First-principles data

formula  symmetry  system  functional  remark  result  measured
GeSe  Pmn21, No. 31  -  r²SCAN+rVV10  -  volume 23.0 A^3/atom  GeSe (Pnma): volume 22.57 Å³/atom (diffraction)
PdYP  P63/mmc, No. 194  +3% biaxial strain in the (0001) plane, other dimensions held  r²SCAN+rVV10  doubtful: the average over energy may be far from the value at the Fermi level itself, and can even change the other way  N(E) within ~0.2 eV of EF 0.304 states/eV per atom  -
PTe  I4/mmm, No. 139  -  DFT-LDA  -  N(E) within ~0.2 eV of EF 0.368 states/eV per atom; mean magnitude of the group velocity on the Fermi surface 10.76 10⁵ m/s  -
HfHgF6  R-3, No. 148  -  SevenNet-0+D3(BJ) (machine-learned potential)  doubtful: it relaxed to a cell whose proportions differ from the given one's by over 8%  polycrystalline shear modulus in the Voigt-Reuss-Hill approximation 9.85 GPa; Hill Young's modulus EH 24.50 GPa; C11 27.37 GPa; C12 2.95 GPa; C13 14.26 GPa; C33 33.52 GPa  -